Formula  Space group  Functional  Remark  Formation energy [eV per atom]  expt.
Mg3 S2 Te4 Zn3  Cm  vdW-DF2  -  -0.91  -
Cu1 Sc1 Te2  I-42d  r²SCAN+SOC  -  -0.75  -
W2MoS3Se3  Cm  rev-vdW-DF2  doubtful: it includes the strain energy of another functional's geometry  -0.79  -
TiAl3  P63/mmc  LDA  doubtful: it includes the strain energy of another functional's geometry  -0.34  TiAl3 (I4/mmm): formation enthalpy = -147.7 kJ/mol (298 K, direct reaction calorimetry)
MoTeSe  Cm  r²SCAN+SOC  doubtful: it includes the strain energy of another functional's geometry  -0.50  -
Al2 As3 Ga2 Sb1  Fmm2  MACE-MPA-0 (machine-learned potential)  -  -0.34  -
Al1 Ca2 Nb1 O6  I4/m  HSE06  -  -3.09  -
Co1 Cs2 Pd2 S4  Fmmm  r²SCAN+rVV10  -  -0.92  -
TiZrSnC  P-6m2  r²SCAN+SOC  -  -0.84  -
In1 Ti1 Zr1  P63/mmc  PET-OMat-S (machine-learned potential)  -  -0.21  -
B4 In1 P4 Sb1  I-4  r²SCAN  -  -0.12  -
Be4 S5 Se3 Zn4  R3m  LDA  doubtful: it includes the strain energy of another functional's geometry  -0.87  -
VFeBi  P63/mmc  LDA  doubtful  0.41  -
Sc4Au6CuAg  I4mm  SCAN  doubtful: it includes the strain energy of another functional's geometry  -0.88  -
Au1 Ga1 S4 Sn1  I-4  mBEEF  -  -0.40  -
Bi2 O1 Sr4  I4/mmm  MACE-MPA-0 (machine-learned potential)  -  -1.52  -
SrCaAg2Ga2  P-3m1  optPBE-vdW  -  -0.42  -
Ge2 La2 S1  R-3m  HSE06  -  -1.39  -
As4 Ga3 In2 Sb1  Imm2  PET-OMat-S (machine-learned potential)  -  -0.23  -
Sr2AuAl  R3m  r²SCAN+rVV10  -  -0.49  -
Al2 Pt1 Ru1  Fm-3m  rVV10  -  -0.85  -
AuInS2  R-3m  WC  doubtful: it includes the strain energy of another functional's geometry  -0.38  -
Mn1 Si2  P4/mmm  WC  -  -0.41  -
CuAuAg4  C2/m  HSE06  -  0.01  -